formula; space group; case; method; remark; result; experiment
MgNi2SbO6; R3; -; HSE06; -; "near-Fermi-level density of states (DOS, window half-width ≈ 0.4 eV) 0.154 states/eV per atom; spin polarization P close to the Fermi level 100 %; largest local magnetic moment (spin contribution) 1.563 μ_B"; -
WRu2Zn; P4/mmm; (110) surface, 4.3 Å film; HSE06; -; calculated E_gap 0.00 eV; -
Pt5S4Se6; P3m1; Nb substituting for Pt (site 4 of 5), 5% Nb; rVV10; -; near-Fermi-level density of states (DOS, window half-width ≈ 0.4 eV) 0.268 states/eV per atom; -
Ir3PtGe4; Pm; As substituting for Ge (next to 4 Ir and 2 Pt), 1 in 16; PBEsol; -; near-Fermi-level density of states (DOS, window half-width ≈ 0.4 eV) 0.331 states/eV per atom; -
BaPt4B4; I4/m; C substituting for B, 1 in 12; PBEsol; -; near-Fermi-level density of states (DOS, window half-width ≈ 0.4 eV) 0.243 states/eV per atom; -
ordered Sn0.5Ge0.25Si0.25; P-3m1; (10-10) surface plane, 14.6 Å film, hydrogen-capped; r2SCAN; -; electron work function 4.20 eV; -
TiV2; I4/mmm; -; HSE06; -; "near-Fermi-level density of states (DOS, window half-width ≈ 0.2 eV) 0.993 states/eV per atom; Fermi velocity averaged over the Fermi surface 3.663 10⁵ m/s"; -
PbZnTe2; -; neutral Pb vacancy in a sheet, 36-atom cell; HSE06; -; electron affinity χ 5.42 eV; -
AgCu4; I4/mmm; -; HSE06; -; near-Fermi-level density of states (DOS, window half-width ≈ 0.2 eV) 0.230 states/eV per atom; -
In4Sn5; C2/m; (010) surface plane, 9.6 Å film; PBEsol; doubtful; near-Fermi-level density of states (DOS, window half-width ≈ 0.2 eV) 0.441 states/eV per atom; -
Ga8TeSe3S4; Pm; Br incorporated on the S sublattice (Br(S)) (site 1 of 4), 1 in 8; HSE06+D3(BJ); -; "calculated maximum bandgap in the neighbourhood of the Fermi energy 0.750 eV; calculated energy gap between occupied and unoccupied states 0.000 eV"; -
MgCdSSe; Cm; Cu incorporated on the Mg sublattice (Cu(Mg)) (next to 1 S and 3 Se), 1 in 8; r2SCAN; -; "length of lattice vector a 15.36 angstrom; b lattice parameter 4.159 angstrom; c-axis length 7.167 angstrom; mean distance between the dopant and its 4 nearest neighbours 2.404 angstrom; lattice volume change on a per-atom basis -1.438 %"; -
Nb2Co3Zn2; R-3m; -; PBEsol; -; "C13 102.5 GPa; C33 260.2 GPa; C44 23.52 GPa; largest local magnetic moment (spin contribution) 0.852 μ_B; polycrystalline Poisson's ratio ν (Hill average) 0.382; longitudinal acoustic velocity (polycrystalline average) 5.138 km s⁻¹"; -
Zr5Co2Ga; I4/mcm; Li incorporated on the Ga sublattice (Li(Ga)), 1 in 4; r2SCAN; -; substitutional energy 2.27 eV; -
WO2; Fm-3m; (110) surface, 6.9 Å film; r2SCAN; -; "average distance from each atom to its closest neighbor 2.031 angstrom; slab thickness d between the centres of the outermost atoms 5.433 angstrom; minimum distance between any two atoms 2.002 angstrom"; -
TaNb5As2P4; P1; neutral P-on-Ta antisite, 48-atom cell, from the pure elements; SCAN+rVV10; doubtful: it includes the strain energy of another functional's geometry; energy of formation 4.33 eV; -
Li4OBr2; I4/mmm; (100) surface plane, 9.7 Å film; HSE06; -; calculated Eg^dir 5.159 eV; -
Mo2As3; P21/m; (001) surface plane, 8.6 Å film; r2SCAN; -; surface formation energy 1.37 J m-2; -
RbScTe2; R-3m; Bi incorporated on the Te sublattice (Bi(Te)), 1 in 14; HSE06; doubtful; substitutional energy 2.77 eV; -
LaRh6In5; Cmmm; neutral Rh monovacancy (V(Rh)) (13-fold site), 36-atom cell; r2SCAN; -; near-Fermi-level density of states (DOS, window half-width ≈ 0.4 eV) 0.404 states/eV per atom; -
strontium metasilicate; Pna21; -; PBEsol; -; volume per atom 16.9 A^3/atom; SrSiO3 (C2/c): volume 14.92 Å³/atom (293 K, diffraction)
Zr2Rh2InGa; Amm2; -; MVS; -; near-Fermi-level density of states (DOS, window half-width ≈ 0.4 eV) 0.692 states/eV per atom; -
Nb3Ag; Fm-3m; -; LDA; -; "near-Fermi-level density of states (DOS, window half-width ≈ 0.4 eV) 0.968 states/eV per atom; Hill shear modulus 39.36 GPa; VRH-averaged elastic modulus E 110.5 GPa; ΔH_mix from the Im-3m end members Nb and Ag 253.7 meV per atom; polycrystalline Poisson's ratio ν (Hill average) 0.404; longitudinal acoustic velocity (polycrystalline average) 5.103 km s⁻¹"; -
Ti5Pt4Pd; P4/mmm; -; PBEsol; -; "near-Fermi-level density of states (DOS, window half-width ≈ 0.2 eV) 1.036 states/eV per atom; Hill shear modulus 87.50 GPa; VRH-averaged elastic modulus E 230.4 GPa; C11 338.5 GPa; C12 118.5 GPa; C13 157.0 GPa"; -
Sc2InN; Cmcm; (001) surface plane, 4.5 Å film; PBEsol; -; near-Fermi-level density of states (DOS, window half-width ≈ 0.2 eV) 0.627 states/eV per atom; -
MgScZr2; Pmm2; neutral Mg-on-Sc antisite, 32-atom cell; r2SCAN; -; near-Fermi-level density of states (DOS, window half-width ≈ 0.4 eV) 1.020 states/eV per atom; -
LuCuCoP2; I-4m2; -; LDA; doubtful: it includes the strain energy of another functional's geometry; formation energy from the elements -0.88 eV/atom; -
chalcopyrite AGS; I-42d; Cu incorporated on the Ga sublattice (Cu(Ga)), 1 in 8; r²SCAN+rVV10; -; "net spin magnetization integrated over the cell 1.925 μ_B; largest local magnetic moment (spin contribution) 0.397 μ_B"; -
yttrium niobate; P2/c; (010) surface plane, 5.4 Å film; EV93; -; electron affinity χ 2.41 eV; -
MoNi3; Pm-3n; neutral Mo-on-Ni antisite, 32-atom cell, Ni-rich; r²SCAN+rVV10; doubtful; energy of formation 1.54 eV; -
Sr3SeF3; R-3; -; HSE06; -; "calculated maximum bandgap in the neighbourhood of the Fermi energy 2.360 eV; calculated energy gap between occupied and unoccupied states 1.344 eV"; -
Ag2CdSiS3Se; Cm; (010) surface plane, 7.8 Å film; r2SCAN; -; surface formation energy 0.42 J m-2; -